First-principles data

NaCsSe [P4/nmm] | r2SCAN (remark: without LO-TO splitting) | highest Γ-point phonon frequency 191 1/cm
VS2 [R3m], -2.4% uniaxial strain along [1-100] | r²SCAN+D3(BJ) (remark: without LO-TO splitting) | highest Γ-point phonon frequency 449 1/cm; vs experiment: unstrained VS2 (P-3m1): highest zone-centre phonon 390 cm⁻¹ (powder, 5 K, far-infrared absorption in a CsI pellet)
In4GaAsBi4 [Imm2] | r2SCAN (remark: without LO-TO splitting) | highest Γ-point phonon frequency 189 1/cm
Al2Cs2As2S [C2/m], pressurized to 6 GPa | B3LYP (remark: without LO-TO splitting) | highest Γ-point phonon frequency 455 1/cm